Simulation summary

C14H14O2 (space group P-1) by r²SCAN+rVV10 -> V/N 8.5 A^3/atom
AlMg (space group No. 123) by r2SCAN -> V/N 18.9 A^3/atom
Cu2AsCl6 (space group C2/c) by r²SCAN+U+rVV10 -> V/N 23.7 A^3/atom
Tc2H (space group P-3m1) by r2SCAN -> V/N 10.1 A^3/atom
CH7N9 (space group No. 14) by r²SCAN+rVV10 -> V/N 9.1 A^3/atom [expt.: volume = 9.61 Å³/atom (150 K, diffraction)]
ScZr2TiCo2 (space group Ibam) by r2SCAN -> V/N 17.7 A^3/atom
GaGdO3 (space group No. 167) by r2SCAN -> V/N 11.2 A^3/atom
B2Hf2Ir (space group No. 127) by r2SCAN -> V/N 12.8 A^3/atom